ordered PtI1.5Cl0.5 (P21/c) was studied in r2SCAN+rVV10, where its atomic volume equals 30 A^3/atom. When CuTi2Sb3 (P-4m2) is measured, the volume is 22.18 Å³/atom (diffraction). CuTi2Sb3 (P-4m2) was studied in r2SCAN meta-GGA, where its atomic volume equals 20 A^3/atom. Within r2SCAN+D4, alpha-PtO2 (P-3m1) is found to have an atomic volume of 12 A^3/atom. When ZrSi2 (Cmcm) is measured, the volume is 16.79 Å³/atom (diffraction). ZrSi2 (Cmcm) was studied in r2SCAN meta-GGA, where its atomic volume equals 17 A^3/atom. Within DFT (PBE), Cu2Sr (P6/mmm) is found to have an atomic volume of 23 A^3/atom. Measurements on YF3 (Pnma) find a volume of 11.95 Å³/atom (diffraction). YF3 (P63/mmc) was studied in r2SCAN meta-GGA, where its atomic volume equals 12 A^3/atom. AlBeBO4 (R3) was studied in r2SCAN meta-GGA, where its atomic volume equals 9 A^3/atom. monoclinic VLiO3 was studied in r2SCAN meta-GGA, where its atomic volume equals 12 A^3/atom. Within r2SCAN meta-GGA, CdCu2Nd2 (P4/mbm) is found to have an atomic volume of 23 A^3/atom. Within r2SCAN meta-GGA, Cs2Mg(OCN)4 (I-42m) is found to have an atomic volume of 35 A^3/atom. Within r2SCAN meta-GGA, LiVO4H2 (Fdd2) is found to have an atomic volume of 9 A^3/atom. HgCuBa2O5 (P4/mmm) was studied in r2SCAN meta-GGA, where its atomic volume equals 15 A^3/atom.